DFT results

Crystal & Symmetry & System & Theory & Remark & Result & measured \\
\hline
InB$_{3}$P$_{2}$Sb$_{2}$ & No. 160 & (11$\bar{2}$0) surface, thickness t = 9.3 Å & DFT (r2SCAN) & - & IP 4.90 eV & - \\
ordered Hf$_{0.5}$Zr$_{0.5}$O$_{2}$ & No. 119 & (100) surface, thickness t = 6.0 Å & DFT-PBE & - & IP 6.61 eV & - \\
MgCd$_{2}$Te$_{3}$ & No. 156 & (11$\bar{2}$0) surface, thickness t = 4.6 Å & hybrid DFT (HSE06) & - & calculated VBM–CBM gap 2.98 eV & - \\
ordered Si$_{0.5}$Sn$_{0.25}$Ge$_{0.25}$ & No. 115 & - & PW91 & - & volume 24.9 Å^3/atom & - \\
BaSrCd$_{4}$P$_{4}$ & No. 12 & neutral missing Cd atom ($\mathrm{V_{Cd}}$) (site 1 of 2), 30-atom host supercell & DFT (r2SCAN) & doubtful: the moment doesn't fit the electron count, so bands are partly filled on this k-mesh & total spin magnetic moment of the cell 0.573 μ_B; largest atomic spin magnetic moment 0.108 μ_B & - \\
TiSiN$_{2}$O & No. 9 & (010) surface, thickness t = 8.7 Å & hybrid DFT (HSE06) & - & electron affinity χ 2.98 eV & - \\
Fe$_{3}$O$_{4}$ & No. 141 & Cu replacing Fe ($\mathrm{Cu_{Fe}}$) (4-fold site), sublattice concentration 1/12 & DFT (r2SCAN) & - & substitution energy E$_{sub}$ 1.68 eV & - \\
Fe$_{2}$CoNi$_{2}$ & No. 139 & (110) surface, thickness t = 3.5 Å & DFT-PBEsol & - & γ$_{surf}$ 2.74 J/m^2 & - \\
WTiSi2 & Pmm2 & neutral Si vacancy (next to 6 Si, 2 Ti and 4 W), 32-atom cell, from the pure elements & DFT (r2SCAN) & doubtful: it includes the strain energy of another functional's geometry & E$_{f}$ 2.20 eV & - \\
NaBiSSe & No. 160 & (11$\bar{2}$0) surface, thickness t = 4.1 Å & DFT-PBE & - & electron affinity χ 2.77 eV & - \\
Zr$_{2}$TiN$_{3}$ & No. 139 & (001) surface, thickness t = 6.8 Å & DFT-PBEsol & - & work function 2.25 eV & - \\
MgPbO2 & P4mm & sheet, 1 layer & rev-vdW-DF2 & - & formation energy -1.83 eV atom⁻¹ & - \\
Ru$_{2}$Ir & No. 71 & (100) surface, thickness t = 5.4 Å & DFT (r2SCAN) & - & average DOS within approximately ±0.2 eV of the Fermi level 1.163 states/eV per atom & - \\
CdZnS2 & R3m & (11-20) surface, 8.0 Å film & DFT-PBE & - & γ$_{surf}$ 0.32 J/m^2 & - \\
BiSb3Te6 & Pm & - & PET-MAD-S 1.6+D3(BJ) (machine-learned potential) & - & lowest Γ-point phonon frequency excluding acoustic modes (imaginary reported as negative) 40.84 cm^-1 & - \\
Heusler VFe$_{2}$Sn & - & - & DFT-PBEsol & not the ground state & lattice parameter a 5.912 Å & a = 5.959 Å (diffraction) \\
ordered In$_{0.75}$Al$_{0.25}$Sb & No. 156 & neutral Al self-interstitial ($\mathrm{Al_{i}}$), pure-element reservoirs, 32-atom supercell & DFT-PBEsol & doubtful & E$_{f}$ 1.09 eV & - \\
HfSi$_{4}$C$_{5}$ & No. 82 & (100) surface, thickness t = 3.5 Å & DFT (LDA) & - & calculated VBM–CBM gap 0.00 eV & - \\
Al$_{2}$In$_{3}$P$_{3}$Sb$_{2}$ & No. 8 & - & DFT (r2SCAN) & - & volume 26.9 Å^3/atom & - \\
VTaC2 & R-3m & (10-10) surface, 5.3 Å film & DFT-PBE & - & γ$_{surf}$ 3.23 J/m^2 & - \\
SnGe3Se4 & Pm-3m & - & DFT (LDA) & doubtful: the cell and its end members may not have kept one structure & mixing energy relative to SnSe and GeSe in the Fm$\bar{3}$m structure 26.89 meV atom⁻¹ & - \\
Ti5VN6 & C2/m & (100) surface, 12.6 Å film & DFT (LDA) & - & calculated VBM–CBM gap 0.00 eV & - \\
BaPtSb & P-6m2 & - & DFT-PBEsol & - & lattice parameter a 4.534 Å; lattice parameter c 4.850 Å; ρ$_{calc}$ 8.733 g/cm^3; average nearest-neighbour interatomic distance 2.935 Å; mean bond length at the Ba site for 12-fold coordination 3.569 Å & a = 4.535, c = 4.884 Å (ordered AlB2 type) \\
6R-CaSi2 & R-3m & (11-20) surface, 5.8 Å film & DFT (r2SCAN) & doubtful: it includes the strain energy of another functional's geometry & γ$_{surf}$ 0.87 J/m^2 & - \\